Calculated properties

According to DFT-PBE, the (100) surface plane of RuIrCo [Imm2] (6.7 Å thick) has a magnetic moment per atom of 0.5 μB per atom.

According to DFT (r2SCAN), Cr substituting for Nb (12-fold site) in Nb3B4 [Immm] (under -2% of biaxial strain in the (001) plane, 16.7% Cr) has an average DOS within approximately ±0.4 eV of the Fermi level of 0.297 states/eV per atom, a spin polarization around the Fermi energy of 19.46 %, a total magnetic moment per cell of 2.213 Bohr magnetons and a highest spin magnetic moment among all atomic sites of 2.242 Bohr magnetons.

According to PBE0@PBE, the (11-20) surface plane of ordered CdS0.5Te0.5 [R3m] (8.9 Å thick) has an electron affinity of 3.7 eV.

At the DFT-PBEsol level, a neutral O interstitial in TaWMo2Si8 [Pmmm] (24-atom cell, from the pure elements) shows an E_form of 0.4 eV.

At the DFT-PBEsol level, ScAl3O6 [R3] shows a compression modulus of 218 GPa.

At the DFT (r2SCAN) level, a neutral H interstitial in WMoN2 [Pmm2] (32-atom cell) shows an average DOS within approximately ±0.4 eV of the Fermi level of 0.470 states/eV per atom.

At the SevenNet-l3i5 (machine-learned potential) level, the (110) surface plane of TiRu2Cu [P4/mmm] (4.3 Å thick) shows a specific surface energy of 2.0 J m⁻².

According to vdW-DF2, B2 CoTi [Pm-3m] has a theoretical energy gap of 0.0 eV. In experiments on it, the band gap is 0 eV (a metal, no gap).

At the DFT-PBEsol level, the (10-10) surface plane of Pb6SeTe5 [P-3m1] (3.9 Å thick) shows a theoretical energy gap of 0.4 eV.

At the DFT (r2SCAN) level, Be5Zr [P6/mmm] shows a lattice constant a of 4.563 angstrom and a c-axis lattice parameter of 3.461 angstrom. In the lab, it shows a = 4.564, c = 3.485 Å (CaCu5 type).

At the PBE0 level, a neutral vacancy on the Zn sublattice (V_{Zn}) in zinc silicon nitride (ZnSiN2) [R3m] (cell size N_atoms = 28) shows a theoretical energy gap between occupied and unoccupied states of 1.859 eV and a highest spin magnetic moment among all atomic sites of 0.400 Bohr magnetons.

At the DFT-PBEsol level, ordered MgAl0.75In0.25 [R-3m] shows a compression modulus of 52 GPa.

At the DFT-PBEsol level, the (100) surface plane of dimanganese antimonide (Mn2Sb) [P4/nmm] (3.9 Å thick) (remark: not the ground state) shows a specific surface energy of 1.3 J m⁻².

According to DFT-PBEsol, a (110) film of BN (about 8 Å thick, with In for the outermost B) has a workfunction of 4.0 eV.

According to LDA+SOC, a 2D sheet of zirconium ditelluride (ZrTe2) [P-3m1] (1-layer-thick film) has a workfunction of 5.1 eV.

According to hybrid DFT (HSE06), the (11-20) surface of BiSb [R3m] (8.9 Å film) has a theoretical energy gap of 0.3 eV.

According to DFT-PBEsol, the (11-20) surface of TiN [P-6m2] (5.7 Å film) has an average DOS within approximately ±0.2 eV of the Fermi level of 0.641 states/eV per atom and a spin polarization around the Fermi energy of 2.31 %.

According to DFT (r2SCAN), the (010) surface of ZrTiNiSi3 [Amm2] (3.7 Å film) has an average DOS within approximately ±0.2 eV of the Fermi level of 0.915 states/eV per atom.

At the DFT-PBE level, Rb2NiO2 [I4/mmm] shows a C44 of 8.94 GPa, a highest spin magnetic moment among all atomic sites of 1.180 Bohr magnetons, a ν_VRH of 0.291, a longitudinal sound speed in the polycrystalline material of 3.278 km s⁻¹, a polycrystalline transverse sound velocity of 1.781 km s⁻¹ and a θD^el of 205.8 K.

At the DFT-PBE level, alpha′-CoFe shows a magnetic moment per atom of 2.3 μB per atom. When it is measured, the saturation moment per atom is 2.4 μB (nearly complete atomic order).

At the rigid-ion Morse (force field) level, the (110) surface plane of rocksalt calcium oxide (6.8 Å thick) shows a specific surface energy of 1.5 J m⁻². Experiment gives CaO (Fm-3m) a mean surface energy of 1.31 J/m² (298 K, surface enthalpy).

At the PBE+D3(BJ) level, the (0001) surface of alpha-quartz SiO2 [P3221] (5.5 Å film) shows a theoretical energy gap of 3.3 eV. In the lab, bulk SiO2 (quartz, P3121) shows a band gap of 9.0 eV (approximate).

According to DFT-PBE, a neutral vacancy on the Si sublattice (V_{Si}) (site 1 of 2) in PbSiC2 [P3m1] (32-atom cell, μi = μi(pure element)) (remark: doubtful: it includes the strain energy of another functional's geometry) has an E_form of 6.0 eV.

At the SevenNet-0+D3(BJ) (machine-learned potential) level, substitutional P on the S site (P_{S}) (site 4 of 4) in iridium disulfide (IrS2) [Pnma] (1 of 32 replaced) shows a substitution energy of -0.2 eV.

According to SCAN, CeIr3 [R-3m] (remark: doubtful: it includes the strain energy of another functional's geometry) has an E_f of -0.7 eV per atom.

At the DFT-PBE level, the (010) surface plane of W4Ag [Fmmm] (4.5 Å thick) shows a theoretical energy gap of 0.0 eV.

At the DFT-PBE level, C substituting for N in ZrMoN2 [P-6m2] (1 in 18) shows a lattice constant a of 3.012 angstrom, a c-axis lattice parameter of 5.628 angstrom, an average distance from the impurity site to the 7 nearest atoms of 2.279 angstrom and a change in average atomic volume of 0.150 %.

At the HSE06@PBE level, a sheet of Sb2SeTe2 [R3m] (2 layers) shows a theoretical energy gap of 0.6 eV. In experiments on bulk Sb2SeTe2 (R-3m), the band gap is 0.34 eV (296 K, optical transmission).

According to DFT (r2SCAN), substitutional Zn on the Bi site (Zn_{Bi}) in a sheet of bismuth telluride (Bi2Te3) (7.14% Zn-doped) has a workfunction of 5.6 eV.

According to HSE06@PBE, substitutional C on the N site (C_{N}) (site 8 of 8) in Sn3Ge2SiN8 [Pm] (6.25% C-doped) has a theoretical energy gap between occupied and unoccupied states of 1.568 eV, a total magnetic moment per cell of 1 Bohr magnetons and a highest spin magnetic moment among all atomic sites of 0.224 Bohr magnetons.

At the DFT-PBE level, the (10-10) surface of HfTaC2 [R-3m] (3.7 Å film) shows an average DOS within approximately ±0.2 eV of the Fermi level of 0.338 states/eV per atom.

According to DFT-PBE, substitutional Al on the Ge site (Al_{Ge}) (site 2 of 3) in Ge3Si2C [P3m1] (8.33% Al-doped) has an average DOS within approximately ±0.4 eV of the Fermi level of 0.131 states/eV per atom.